First-principles data

With r²SCAN, we obtain for monoclinic ScNa2SbSe4 in P2/m, No. 10 an atomic volume of 24.5 Å3/atom. With PET-OMAD-S (machine-learned potential), we obtain for MgLaNO in P4/mmm (remark: without LO-TO splitting) a highest-frequency Γ mode without LO–TO splitting of 459 cm-1. Calculations on tetragonal ordered BaSe0.8Te0.2 in I4/m, No. 87 (at the lattice parameters of Sr5Se4Te) with r²SCAN yield a frequency of the lowest Γ-point optical mode (negative values denote imaginary frequencies) of 47.16 cm-1. Calculations on BaSrO4 in Cmmm (+1% biaxial strain in the (100) plane) with MACE-MPA-0 (machine-learned potential) yield an atomic volume of 16.5 Å3/atom. With HSE06, we obtain for orthorhombic Ca2AsF in Pmmn, No. 59 (at the lattice parameters of Ca2PF) a calculated smallest direct gap of 1.711 eV. Calculations on orthorhombic ScGdO3 ([100] axis strained uniaxially by +1%) with SevenNet-l3i5 (machine-learned potential) yield an atomic volume of 12.8 Å3/atom. Measurements on unstrained ScGdO3 (Pnma) find a volume of 12.47 Å³/atom (diffraction). With HSE06+BSE, we obtain for triclinic Sb3AsO4F4 in P1, No. 1 a lowest direct exciton binding energy of 0.613 eV, a first bright exciton energy EX of 3.987 eV and a n_BSE(589 nm) of 2.124. Calculations on MoPdGa in P-6m2 with HSE06 yield an E_form of -0.08 eV atom⁻¹.